DFT results

[PBEsol] Fe2As (P4/nmm), spins ferromagnetic: formation energy = -0.13 eV per atom
[PBEsol] CoNiIn (P3m1), on the lattice of CoNiGe: density of states within about 0.2 eV of the Fermi level = 0.934 states/eV per atom
[vdW-DF-C09] β-AgLi (Pm-3m, No. 221), [110] axis strained by +2%, remaining dimensions unchanged: lowest optical phonon at the zone centre (negative if imaginary) = 340.4 cm⁻¹
[PBEsol] monoclinic Ag3Au2CuSn2 (Pm, No. 6): density of states within about 0.2 eV of the Fermi level = 0.273 states/eV per atom
[PBEsol] rocksalt scandium monophosphide (Fm-3m, No. 225): density of states within about 0.2 eV of the Fermi level = 0.133 states/eV per atom
[PBE+U] Li6Mn5O12 (C2): volume = 9.2 Å³ per atom
[HSE06@PBE] trigonal GaIn3Se3Te (P3m1, No. 156), P = 2 GPa: theoretical smallest direct gap = 0.726 eV
[r2SCAN] trigonal O8Si3Ti (P3, No. 143), P = 1.5 GPa (remark: doubtful): electron effective mass = 3.96 electron masses
[PBE] tetragonal CsLuO6Ti2 (P4/mmm, No. 123): density = 6.728 g/cm³, mean distance to the nearest neighbour = 2.106 Å, lattice constant a = 3.984 Å, lattice constant c = 7.769 Å, mean distance from the Lu site to its 12 nearest neighbours = 2.638 Å
[r2SCAN] tetragonal tin(IV) oxide (P42/nmc, No. 137): volume = 11.4 Å³ per atom; vs observed: SnO2 (P42/mnm): volume = 11.92 Å³/atom (diffraction)
[r2SCAN] monoclinic GaIn5Sb6 (C2/m, No. 12), shear strain of +1.2% between the [010] and [001] directions: mean distance to the nearest neighbour = 2.962 Å, shortest distance from In to its first shell of neighbours = 2.993 Å, longest distance from In to its first shell of neighbours = 3.098 Å
[r2SCAN+rVV10] rhombohedral GeS4Sb2 (R3m, No. 160): density = 4.535 g/cm³, mean distance to the nearest neighbour = 2.640 Å, lattice constant a = 3.835 Å, lattice constant c = 38.34 Å, mean distance from the S site to its first shell of neighbours = 2.784 Å